Cr4Ga in I4/m; RPA@r²SCAN; heat of formation -0.05 eV/atom
Ca3Cd2Cu2As4 in P-3m1; r²SCAN; heat of formation -0.84 eV/atom
Cu2SnS2Se in Imm2; r²SCAN; V/N 21.0 Å^3/atom
CdPbSTe in Pmm2; PET-OMAD-S (machine-learned potential); heat of formation -0.37 eV/atom
V6IrCo in Pm-3; GGA-PBEsol; electrical resistivity at 300 K 34.8 μΩ cm
CaGeCl4 in C2/m; DFT-LDA (remark: doubtful: it includes the strain energy of another functional's geometry); heat of formation -1.77 eV/atom
La2AuAg3 in Pmm2, under 3 GPa pressure; PET-OMat-S (machine-learned potential); lowest optical-branch frequency at the BZ center (negative for an imaginary mode) 54.81 cm^-1
wurtzite boron arsenide in P63mc; PET-OMat-S (machine-learned potential); V/N 14.0 Å^3/atom [experimental value: BAs (F-43m): volume = 13.63 Å³/atom (diffraction)]